First-principles data

CrMn3O8 (space group P63mc, No. 186); r2SCAN; largest local magnetic moment (spin contribution) 2.960 Bohr magnetons
PbGe (space group F-43m); vdW-DF-cx; compression modulus 39 GPa
D022 TaAl3; PBEsol; V/N 15.6 Å3/atom [experiment: volume 15.75 Å³/atom (293 K, diffraction)]
TaTiSi2 (space group Pmmm, No. 47); revPBE; density of states within about 0.2 eV of the Fermi energy 0.550 states/eV per atom; average Fermi velocity 5.004 10⁵ m/s
ordered In0.5Ga0.5N (space group R-3m, No. 166), under 4 GPa; PBEsol; min. optical phonon freq. at Γ (imag. as negative) 134.2 1/cm
Cd3MgSe3Te (space group P3m1, No. 156); PBEsol (remark: doubtful); mean high-frequency relative permittivity 7.517; static refractive index n(0) averaged over directions 2.742
Pb2SiO4 (space group I4/mmm, No. 139); PBE; min. optical phonon freq. at Γ (imag. as negative) -85.93 1/cm
NaPb (space group Pm-3m); PBEsol; compression modulus 27 GPa
ordered Si0.5Ge0.25Sn0.25 (space group P-4m2, No. 115); PET-MAD-S 1.6 (machine-learned potential); V/N 24.3 Å3/atom
V2RhPd2Sn (space group P-3m1, No. 164); PBE; largest local magnetic moment (spin contribution) 1.820 Bohr magnetons
SrCaHf2O6 (space group I-42m, No. 121); PBE; CBM effective mass 0.85 m_0
SiO2 (space group P6322, No. 182), under 8 GPa; MACE-MPA-0 (machine-learned potential) (remark: without LO-TO splitting); highest phonon wavenumber at q = 0 (without LO–TO splitting) 1302 1/cm [experiment: SiO2 (P42/mnm) at ambient pressure: highest zone-centre phonon 966.2 cm⁻¹ (Raman)]
HfZrO4 (space group Cmmm); HSE06@PBE; calculated min. direct gap 5.644 eV
ordered ZnSe0.5Te0.5 (space group Pm, No. 6), (001) in-plane biaxial strain of -1.5%; PET-OMat-S+D3(BJ) (machine-learned potential); strain energy E_s 3.964 meV/atom; half-trace of the in-plane stress tensor (compression negative) -1.738 GPa
SrSiS2F2 (space group Pmn21); rev-vdW-DF2; CBM effective mass 0.53 m_0
Sn2LaTaO6 (space group C2/m, No. 12); MACE-MPA-0+D3(BJ) (machine-learned potential) (remark: without LO-TO splitting); highest phonon wavenumber at q = 0 (without LO–TO splitting) 750 1/cm
YCu2GaO4 (space group P-3m1, No. 164); MACE-MPA-0 (machine-learned potential); compression modulus 117 GPa
CrTi2TaC4 (space group Cmmm, No. 65); MACE-MPA-0 (machine-learned potential); G_VRH 195.5 GPa; modulus of elasticity (Hill average) 478.3 GPa
MnS2 (space group Pa-3, No. 205); r2SCAN; density of states within about 0.4 eV of the Fermi energy 0.184 states/eV per atom; near-E_F spin polarization -83.38 %; largest local magnetic moment (spin contribution) 1.194 Bohr magnetons [experiment: MnS2 (pyrite, Pa-3): ordered moment 5 μB (for Mn)]
MgHgZn2S4 (space group P3m1, No. 156), (0001) in-plane biaxial strain of +2.4%; PBE; out-of-plane strain normal to (0001) -1.671 %
w-BN (space group P63mc), +1.6% biaxial strain in the (10-10) plane, other dimensions held; PBEsol; static dielectric constant 7.0 [experiment: unstrained BN (phase not stated): static permittivity 7.1]
TaZr2NbSi4 (space group Pmmm, No. 47); PBEsol; formation energy per atom -0.47 eV atom⁻¹
BiSbSe2Te (space group R3m, No. 160); MACE-MPA-0+D3(BJ) (machine-learned potential); formation energy per atom -0.29 eV atom⁻¹
tetragonal BaTiO3; PBE; calculated min. direct gap 2.402 eV [experiment: smallest direct gap 3.05 eV (298 K, optical absorption)]